{"formula": "hexagonal YPd₂Al₃", "sg": "P6/mmm, #191", "xc": "PBEsol+D3(BJ)-ATM", "volume [Å³ per atom]": 16.7}
{"formula": "hexagonal Mn₅Co", "sg": "P-62m, #189", "xc": "DFT-r2SCAN", "volume [Å³ per atom]": 10.3}
{"formula": "Pt2Ni3Pb4", "sg": "P3m1", "case": "at 9 GPa", "xc": "DFT-r2SCAN", "volume [Å³ per atom]": 17.8}
{"formula": "orthorhombic CuInSnO₄", "sg": "Imma, #74", "xc": "DFT-r2SCAN", "volume [Å³ per atom]": 13.0}
{"formula": "Kr", "sg": "P63/mmc", "xc": "rVV10", "volume [Å³ per atom]": 42.3}
{"formula": "monoclinic Sn₂Cr₃Te₈", "sg": "C2/m, #12", "xc": "MACE-MPA-0 (machine-learned potential)", "volume [Å³ per atom]": 30.3}
{"formula": "trigonal Ge₂HgS₂Te", "sg": "P-3m1, #164", "case": "at 3 GPa", "xc": "AM05", "volume [Å³ per atom]": 21.0}
{"formula": "pyrochlore-type In₂Si₂O₇", "case": "+2% equibiaxial strain in (001)", "xc": "DFT-r2SCAN", "volume [Å³ per atom]": 9.8, "expt.": "unstrained In2Si2O7 (C2/m): volume 11.89 Å³/atom (300 K, diffraction)"}
{"formula": "stannite Cu₂CdSiTe₄", "case": "-4.5% equibiaxial strain in (100)", "xc": "DFT-HSE06", "volume [Å³ per atom]": 27.1}
{"formula": "rhombohedral CaRuPb₂O₆", "sg": "R3, #146", "case": "R3 chemical order, 43% hetero-pairs", "xc": "DFT-PBEsol", "volume [Å³ per atom]": 13.7}
{"formula": "Pb4HgTe5", "sg": "I4/mmm", "xc": "DFT-PBEsol", "volume [Å³ per atom]": 32.2}
{"formula": "tetragonal CuGaSiTe₄", "sg": "I-4, #82", "xc": "MACE-MPA-0 (machine-learned potential)", "volume [Å³ per atom]": 30.2}
{"formula": "tetragonal Cs₂CuAuCl₂Br₄", "sg": "I4/mmm, #139", "case": "-2% uniaxial deformation along [100]", "xc": "MACE-MPA-0 (machine-learned potential)", "volume [Å³ per atom]": 34.5}
{"formula": "monoclinic RhCu₄Al₅", "sg": "C2/m, #12", "case": "+1.5% equibiaxial strain in (010)", "xc": "r2SCAN+rVV10", "volume [Å³ per atom]": 14.1}
{"formula": "tetragonal Ti₂Ir₃CuSi₄", "sg": "P-4m2, #115", "xc": "optB86b-vdW", "volume [Å³ per atom]": 14.8}
{"formula": "tetragonal K₄OBr₂", "sg": "I4/mmm, #139", "case": "+1% uniaxial deformation along [110]", "xc": "PET-MAD-S 1.6 (machine-learned potential)", "volume [Å³ per atom]": 31.6, "expt.": "unstrained K4OBr2 (I4/mmm): volume 31.25 Å³/atom (diffraction)"}